Calculated properties

SevenNet-l3i5 (machine-learned potential) gives the copper manganese arsenide CuMnAs (space group Pmm2) (ε_biax = +1% in the (001) plane) a volume of 15 Å³/atom.

MACE-MPA-0+D3(BJ) (machine-learned potential) predicts that the indium gallium aluminum antimonide In2Ga2AlSb5 (space group R3m) (ε_biax = -0.75% in the (0001) plane) has a volume of 31 Å³/atom.

r2SCAN gives Si (silicon) (space group P6_3/mmc) a volume of 14 Å³/atom. As measured, Si (Fd-3m) has a volume of 20.02 Å³/atom (diffraction).

PBEsol gives Ga4AlAs4Sb (space group Imm2) a volume of 24 Å³/atom.

PBEsol predicts that TiNb3O8 (space group Immm) has a volume of 11 Å³/atom.

LDA gives ordered Mg0.5Zn0.5O (space group P3m1) a volume of 11 Å³/atom.

PBE predicts that the zirconium tantalum niobium nitride ZrTaNbN3 (space group C2/m) has a volume of 11 Å³/atom.

r2SCAN predicts that HfZr2GeO8 (space group Amm2) (pressurized to 6 GPa) has a volume of 11 Å³/atom.

PBEsol predicts that Na2HCl (space group R-3m) (-1% biaxial strain in the (10-10) plane) has a volume of 18 Å³/atom.

LDA predicts that intermetallic CoAg2Al (space group P3m1) (pressurized to 5 GPa) has a volume of 14 Å³/atom.

vdW-DF-cx gives bcc gold a volume of 18 Å³/atom. In the lab, Au (Fm-3m) shows a volume of 16.96 Å³/atom (diffraction).

MACE-MPA-0 (machine-learned potential) predicts that InAlP2 (space group P3m1) has a volume of 24 Å³/atom.

PBE+D3(BJ) gives Na2H2PCl (space group Amm2) a volume of 17 Å³/atom.

SevenNet-0 (machine-learned potential) gives the gold cobalt selenide AuCoSe2 (space group Amm2) (remark: doubtful: it relaxed to a cell whose proportions differ from the given one's by over 8%) a volume of 22 Å³/atom.

r2SCAN predicts that CuPt-ordered Ga0.5Al0.5As (space group R3m) has a volume of 23 Å³/atom.

MACE-MPA-0 (machine-learned potential) gives the lutetium yttrium aluminum oxide LuYAl2O6 (space group R32) a volume of 10 Å³/atom.

CHGNet 0.3.0 (machine-learned potential) gives VMoO5 (vanadyl molybdate) (space group I4mm) a volume of 17 Å³/atom. Experiment gives VMoO5 (P4/n) a volume of 13.30 Å³/atom (diffraction).

PBE+D3(BJ) gives In3GaSe2S2 (space group P3m1) (pressurized to 3 GPa) a volume of 24 Å³/atom.

MACE-MPA-0 (machine-learned potential) gives PdNi3SiGe3 (space group Pm) a volume of 14 Å³/atom.

PBE+D3(BJ) gives the tantalum tin selenide TaSnSe4 (space group P-3m1) (ε_biax = -1.5% in the (0001) plane) a volume of 23 Å³/atom.

r2SCAN predicts that Mg2CdZnSe4 (space group P4/mmm) has a volume of 21 Å³/atom.

PBE gives Sr2PbMgNb2O9 (space group P-3m1) a volume of 13 Å³/atom.

PBE+D3(BJ) gives the hafnium zirconium sulfide Hf2ZrS6 (space group C2/m) (ε_biax = -3% in the (001) plane) a volume of 21 Å³/atom.

GFN1-xTB (tight binding) gives InGaN2 (space group Pmc21) a volume of 15 Å³/atom.

PBE predicts that MgCr6Ge6 (space group P6/mmm) has a volume of 14 Å³/atom.

r2SCAN predicts that Sn3GeSi3 (space group Cm) has a volume of 26 Å³/atom.

PET-OMat-S (machine-learned potential) predicts that the lithium aluminum gallium arsenide Li2AlGa2As (space group P3m1) (ε_biax = +3% in the (10-10) plane) has a volume of 19 Å³/atom.

PBEsol gives In3AlP2Sb2 (space group R3m) (uniaxial strain ε = +1% along [11-20]) a volume of 29 Å³/atom.

PET-OMat-S (machine-learned potential) gives the yttrium lutetium gallium nitride Y2Lu5GaN8 (space group P4/mmm) a volume of 13 Å³/atom.

PBEsol gives pyrolusite (manganese dioxide) (ε_biax = -1.5% in the (100) plane) a volume of 9 Å³/atom. When unstrained MnO2 (P42/mnm) is measured, the volume is 9.30 Å³/atom (diffraction).

PBEsol predicts that RbCs3BrICl2 (space group P4/mmm) has a volume of 45 Å³/atom.

PET-OMat-S+D3(BJ) (machine-learned potential) gives BiYO2Te (space group I4mm) (uniaxial strain ε = +2.4% along [100]) a volume of 20 Å³/atom.